Simulation summary

Experiment gives NNbO (P21/c) a band gap of 2.1 eV (film). NNbO (I4_1md, no. 109) was studied in PBE0@PBE, where its theoretical lowest direct bandgap equals 3.436 eV. Within HSE06, F6LiMnV (P4_2nm, no. 102) is found to have a net magnetization of 0.78 μB/atom.